Calculated properties

cubic magnesium stannide; DFT-LDA; formation energy -0.2 eV/atom; vs measured: formation enthalpy = -76.57 kJ/mol (antifluorite, 300 K)
C15 NbCr2 (Fd-3m), +1.2% biaxial strain in the (001) plane; GGA-PBEsol; density of states within about 0.2 eV of the Fermi level 1.083 states/eV per atom; energy relative to the unstrained cell 2.991 meV/atom; mean in-plane stress, positive in tension 2.907 GPa
elpasolite Cs2LiLaI6; GGA-PBE; volume 47 Å³/atom
VMoN2 (P63/mmc); AM05; density of states within about 0.2 eV of the Fermi level 0.421 states/eV per atom
ordered Hf0.5Ti0.5NbO4 (Pm), uniaxial strain ∥ [100]: -1.2%; r2SCAN meta-GGA; density of states within about 0.4 eV of the Fermi level 0.442 states/eV per atom; energy relative to the unstrained cell 0.802 meV/atom; uniaxial stress, positive in tension -1.596 GPa
La2ScAlO6 (P4/mmm); GGA-PBEsol; calculated band gap 2.9 eV
ZrV4N5 (Immm), +2.4% uniaxial deformation along [100], cell otherwise fixed; r2SCAN meta-GGA (remark: doubtful); energy relative to the unstrained cell 7.657 meV/atom
NiAs-type PtSn, uniaxial strain ∥ [0001]: -1.5%; GGA-PBEsol; density of states within about 0.2 eV of the Fermi level 0.362 states/eV per atom; mean Fermi velocity 10.15 10⁵ m/s; energy relative to the unstrained cell 4.011 meV/atom; uniaxial stress, positive in tension -4.188 GPa
NaCl-type silver fluoride; PBE+D3(BJ) (remark: doubtful); density of states within about 0.2 eV of the Fermi level 0.179 states/eV per atom
ordered GaAs0.5P0.5 (P3m1); HSE06@PBE; calculated smallest direct gap 1.721 eV; vs measured: GaAs0.5P0.5 (alloy, F-43m): smallest direct gap = 2.04 eV (polycrystal, 1e+17 carriers per cm³, 300 K, electroreflectance)
LaBrCl2 (Pm); GGA-PBEsol; formation energy -2.4 eV/atom
NaCl-type tin selenide; DFT-LDA; shear modulus (Hill average) 33.34 GPa; Young's modulus (Hill average) 84.15 GPa; elastic constant C11 154.1 GPa; elastic constant C12 11.32 GPa; elastic constant C44 18.90 GPa; Poisson's ratio (Hill average) 0.262; vs measured: SnSe (Pnma): shear modulus = 9.7 GPa (ultrasonic pulse echo), Young's modulus = 26.4 GPa (ultrasonic pulse echo); SnSe (α, Pnma): Poisson's ratio = 0.22
stishovite (silica); GGA-PBEsol; density 4.233 g/cm³; mean distance to the nearest neighbour 1.766 Å; lattice constant a 4.195 Å; lattice constant c 2.679 Å; mean distance from the Si site to its 6 nearest neighbours 1.782 Å; vs measured: density = 4.3 g/cm³ (stishovite, approximate), a = 4.179, c = 2.665 Å (stishovite, 298 K, X-ray diffraction)
NaCl-type potassium bromide, under an applied pressure of 2 GPa; GGA-PBE; mean electron effective mass 0.37 m_e; vs measured: KBr (Fm-3m) at ambient pressure: electron mass = 0.7 m_e (polaron mass, cyclotron resonance)
Y2InN3 (I4/mmm); PET-OMAD-S (machine-learned potential); lowest optical phonon at the zone centre (negative if imaginary) 109.7 cm⁻¹
NiPd (P-6m2); PET-OMat-S (machine-learned potential); bulk modulus 179 GPa
NbWS4 (P-6m2); SevenNet-l3i5 (machine-learned potential) (remark: doubtful: it includes the strain energy of another functional's geometry); formation energy -0.9 eV/atom
Ti5CN4 (I4/m); MACE-MPA-0 (machine-learned potential) (remark: without LO-TO splitting); highest zone-center phonon frequency 611 cm-1
La2ZnTiO6 (lanthanum zinc titanate) (Fm-3m); MACE-MPA-0 (machine-learned potential); volume 12 Å³/atom; vs measured: La2ZnTiO6 (P21/c): volume = 12.33 Å³/atom (diffraction)
RbCuTiN2 (P-4m2), (110) biaxial strain, ε = -1.6%; PET-OMat-S+D3(BJ) (machine-learned potential); volume 16 Å³/atom
ordered ZrS1.25Se0.75, nanosheet, biaxial in-plane strain ε = +0.8%; DFT-LDA; hole mass (harmonic mean over directions) 0.205 m_e
CuAl7 (C2/m), (001) biaxial strain, ε = -2.4%; r2SCAN meta-GGA; longest distance from Al to its first shell of neighbours 2.846 Å; strain normal to the (001) plane 2.273 %
Hf3SnO8 (Pm-3m); r²SCAN+rVV10; hole mass (harmonic mean over directions) 0.904 m_e
SbSe2F (P42/mmc); GGA-PBEsol; density of states within about 0.2 eV of the Fermi level 0.774 states/eV per atom
Zr3CN (R3c), (0001) biaxial strain, ε = +2.4%; GGA-PBE; lattice constant a 5.849 Å; lattice constant c 15.73 Å; density 6.407 g/cm³; mean distance to the nearest neighbour 2.308 Å; shortest distance from Zr to its first shell of neighbours 2.301 Å; longest distance from Zr to its first shell of neighbours 2.363 Å
MoReS4 (P-6m2); r2SCAN meta-GGA; net magnetic moment 0.2 μB/atom
TiSiO4 (titanium orthosilicate) (Cmmm), (001) biaxial strain, ε = +1.5%; GGA-PBEsol; energy relative to the unstrained cell 5.158 meV/atom; mean in-plane stress, positive in tension 6.280 GPa
NaS (sodium disulfide) (Pm-3m); GGA-PBEsol; formation energy -0.5 eV/atom; vs measured: Na2S2 (P-62m): formation enthalpy = -397 kJ/mol (298 K)
WZ indium arsenide, (0001) biaxial strain, ε = -4.5%; GGA-PBE; lowest optical phonon at the zone centre (negative if imaginary) 37.73 cm⁻¹
V8CO (P4/mmm), under an applied pressure of 6 GPa; GGA-PBE; density of states within about 0.2 eV of the Fermi level 1.263 states/eV per atom
fcc tin; PW91; density of states within about 0.2 eV of the Fermi level 0.530 states/eV per atom; mean Fermi velocity 14.98 10⁵ m/s
Y2Sc5N7 (R-3m); PET-MAD-S 1.6 (machine-learned potential); volume 12 Å³/atom